Simulation summary

crystal; symmetry; observed; method; result
LaCuOTe; P4/nmm; a = 4.178 Å (single crystal, 153 K, single-crystal X-ray diffraction); r2SCAN; "density 7.029 g/cm³; mean distance to the nearest neighbour 2.524 Å; lattice constant a 4.176 Å; lattice constant c 9.377 Å; mean distance from the Te site to its 4 nearest neighbours 2.648 Å"
Pb5C4Ge; R3m; -; r2SCAN+SOC; calculated band gap 0.0 eV